DFT results

compound  symmetry  case  theory  remark  result  measured
HfZr2N4  Cm, no. 8  -  GGA-PBEsol  -  formation energy -1.69 eV/atom  -
BaPtZnGa2  I-4m2, no. 119  -  r2SCAN+SOC  -  volume 21.9 Å³/atom  -
MoNi3  Pmmm, no. 47  -  LDA  doubtful: it includes the strain energy of another functional's geometry  energy relative to the I4/mmm structure 72.82 meV/atom  -
tungstic oxide (WO3)  Pnma, no. 62  -  MACE-MPA-0 (machine-learned potential)  -  volume 14.3 Å³/atom  WO3 (P21/c): volume 13.24 Å³/atom (diffraction)
Mg2LiAg  Fm-3m, no. 225  on the lattice of Mg2PtAg  r²SCAN  -  density of states within about 0.2 eV of the Fermi level 0.305 states/eV per atom; mean Fermi velocity 11.01 10⁵ m/s; Drude plasma energy (mean over directions) 7.916 eV; resistivity times mean free path, ρλ (mean over directions) 9.156 10⁻¹⁶ Ω m²  -
Pd2In  Fd-3m, no. 227  on the lattice of Ni2In  HSE  -  computed band gap 0.00 eV  -
PdGeTe  F-43m, no. 216  -  HSE  -  formation energy -0.30 eV/atom  -
YTl2BiS4  P2/m, no. 10  -  r²SCAN  -  mean electronic relative permittivity 8.920; long-wavelength refractive index (mean over directions) 2.987  -
B27 titanium monosilicide  -  -1% biaxial strain in the (001) plane  HSE  -  computed band gap 0.00 eV  unstrained TiSi (Pnma): band gap 0 eV (metallic, no gap)
LiAlSn  F-43m, no. 216  on the lattice of LiAlGe  LDA  -  density of states within about 0.2 eV of the Fermi level 0.047 states/eV per atom; shear modulus (Hill average) 42.05 GPa; Young's modulus (Hill average) 112.0 GPa; elastic constant C11 148.9 GPa; elastic constant C12 91.82 GPa; elastic constant C44 54.52 GPa  -
Y2NbVO8  I-4, no. 82  -  GGA-PBEsol  -  formation energy -3.19 eV/atom  -
LaBiO2I2  P4mm, no. 99  -  HSE  -  computed smallest direct gap 2.822 eV; hole mass (harmonic mean over directions) 0.695 m_e  -
Li2InBiCl6  R-3  -  GGA-PBEsol  -  bulk modulus 17 GPa  -
ZrSH2  R3m, no. 160  -  HSE  -  lattice constant a 3.442 Å; lattice constant c 13.04 Å; density 4.663 g/cm³; mean distance to the nearest neighbour 2.133 Å  -
AlP  P-6m2  -  r2SCAN-L  -  formation energy -0.12 eV/atom  AlP (sphalerite, F-43m): formation enthalpy -166.6 kJ/mol
Li2BaGeSe2S2  Fmm2, no. 42  on the lattice of Li2PbGeSe2S2  HSE  -  computed smallest direct gap 2.679 eV  -
RbCuAg2TeSe  Cm  -  HSE  -  highest zone-centre vibration of the computed cell 286.1 cm⁻¹; energy of mixing from RbCu3TeSe and RbAg3TeSe in the P3m1 structure -4.291 meV/atom  -
RbBaHgBi  F-43m, no. 216  on the lattice of KBaHgBi  HSEsol  -  computed band gap 0.96 eV  -
RuIrGa2  P4/mmm, no. 123  -  PET-OMAD-S (machine-learned potential)  -  shear modulus (Hill average) 91.52 GPa; Young's modulus (Hill average) 240.5 GPa; elastic constant C11 341.5 GPa; elastic constant C12 144.4 GPa; elastic constant C13 161.5 GPa; elastic constant C33 319.2 GPa  -
Ag2CoSnS4  I-42m  -0.8% biaxial strain in the (100) plane  HSE  -  computed band gap 1.55 eV  -
Ca4ZnSe5  I-4m2, no. 119  -  r²SCAN  -  formation energy -1.74 eV/atom  -
Fe2SnSi3  I4mm, no. 107  -  AM05  -  density of states within about 0.4 eV of the Fermi level 0.561 states/eV per atom; spin polarisation near the Fermi level 17.90 %; largest spin moment on one atom 0.253 μB  -
La2CoGaSb  P4/mmm, no. 123  -  GGA-PBEsol  -  density of states within about 0.2 eV of the Fermi level 0.494 states/eV per atom; shear modulus (Hill average) 32.94 GPa; Young's modulus (Hill average) 85.28 GPa; elastic constant C11 92.52 GPa; elastic constant C12 57.30 GPa; elastic constant C13 36.52 GPa  -
CdSnF6  Fm-3m  at 16 GPa  GGA-PBEsol  without LO-TO splitting  highest zone-center phonon 768 cm-1  -